We ran r2SCAN on Si3As2H6 (I213) and found that its electronic part of the relative permittivity at the r²SCAN level is 2.82. We ran r2SCAN on ordered Mg0.5Zn0.5O (I41/amd) and found that its electronic part of the relative permittivity at the r²SCAN level is 3.83. We ran r2SCAN on Cs2K2PdTe2Cl2 (Pbam) and found that its electronic part of the relative permittivity at the r²SCAN level is 4.98. When Mg4ZrS5 (P63/mmc) is calculated with r2SCAN, the electronic part of the relative permittivity at the r²SCAN level is 8.11. We ran r2SCAN on InAlTeO6 (P312) and found that its electronic part of the relative permittivity at the r²SCAN level is 3.74. We ran r2SCAN on alpha-PbO2-type GeO2 and found that its electronic part of the relative permittivity at the r²SCAN level is 4.11. When GeO2 (P42/mnm) is measured, the electronic permittivity is 4.1 (in the basal plane). We ran r2SCAN on ordered Mg2Ta0.5Nb0.5N3 (C2) and found that its electronic part of the relative permittivity at the r²SCAN level is 7.83. We ran r2SCAN on melilite-type Ca2ZnGe2O7 and found that its electronic part of the relative permittivity at the r²SCAN level is 3.13. When B7O2N5F2 (P21) is calculated with r2SCAN, the electronic part of the relative permittivity at the r²SCAN level is 2.87. When ZnBeTe2 (I-42d) is calculated with r2SCAN, the electronic part of the relative permittivity at the r²SCAN level is 7.38. When Be3WN4 (I-42m) is calculated with r2SCAN, the electronic part of the relative permittivity at the r²SCAN level is 5.92. When Rb2CaCdF6 (P4/mcc) is calculated with r2SCAN, the electronic part of the relative permittivity at the r²SCAN level is 2.18.